Simulation summary

CuGaGeTe$_4$ [I$\bar{4}$] by r2SCAN meta-GGA => V/N 29.6 A^3/atom
K$_4$Bi$_2$O$_5$ [P$\bar{1}$] by r²SCAN+rVV10 => V/N 20.1 A^3/atom
beta-silver telluride [P2$_1$/c] by r²SCAN+rVV10 => V/N 22.5 A^3/atom [lab value: volume 22.56 Å³/atom (297 K, diffraction)]
BiScO$_3$ (bismuth scandate) [R3c] by r²SCAN+rVV10 => V/N 13.5 A^3/atom [lab value: BiScO3 (C2): volume 13.73 Å³/atom (diffraction)]
Pb7MnGa16Te16Se16 [C2] by HSEsol => V/N 28.7 A^3/atom
CrHf$_3$S$_8$ [R$\bar{3}$m] by r²SCAN+rVV10 => V/N 21.6 A^3/atom
Ni$_5$Pt [Cmmm] by r2SCAN meta-GGA => V/N 11.4 A^3/atom
Gd$_3$Ni$_6$Si$_2$ [Im$\bar{3}$m] by r2SCAN meta-GGA => V/N 15.3 A^3/atom
hcp rhenium [P6$_3$/mmc] by r²SCAN+rVV10 => V/N 14.6 A^3/atom [lab value: volume 14.71 Å³/atom (diffraction)]
Mg$_6$Cu$_2$In [Immm] by r2SCAN meta-GGA => V/N 19.7 A^3/atom
LiGaSe$_2$ (lithium gallium selenide) [Pna2$_1$] by r²SCAN+rVV10 => V/N 23.1 A^3/atom [lab value: volume 22.98 Å³/atom (diffraction)]
BiCd$_2$AlO$_6$ [R3] by r2SCAN meta-GGA => V/N 12.4 A^3/atom
CdZn7O8 [Cm] by HSE06 hybrid DFT => V/N 12.4 A^3/atom
W$_7$Mo$_{24}$Zn [Fm$\bar{3}$m] by r2SCAN meta-GGA => V/N 15.7 A^3/atom
AlSb3O6 [Cmc21] by r²SCAN+rVV10 => V/N 15.1 A^3/atom
NbNi$_4$As$_2$ [P4$_2$/mnm] by r2SCAN meta-GGA => V/N 12.7 A^3/atom
Ba$_6$IrO$_2$ [C2/c] by r2SCAN meta-GGA => V/N 44.4 A^3/atom
NbNiP [Pnma] by r2SCAN meta-GGA => V/N 12.9 A^3/atom
Ba$_8$AuBi$_5$ [I$\bar{4}$] by r²SCAN+rVV10 => V/N 41.8 A^3/atom
Tl2MnGeTe4 [I-42m] by r²SCAN+rVV10 => V/N 31.0 A^3/atom [lab value: volume 30.70 Å³/atom (175 K, diffraction)]
BaAg$_2$Sn$_2$ [I4/mmm] by r2SCAN meta-GGA => V/N 27.1 A^3/atom [lab value: volume 26.26 Å³/atom (diffraction)]
Mn$_2$Al$_3$ [P4$_1$32] by r2SCAN meta-GGA => V/N 14.0 A^3/atom
Nb$_2$Mn$_3$Al [P6$_3$/mmc], spin polarisation off by r2SCAN meta-GGA => V/N 13.5 A^3/atom
Ca47TiSn16O16 [I4/mmm] by r2SCAN meta-GGA => V/N 22.2 A^3/atom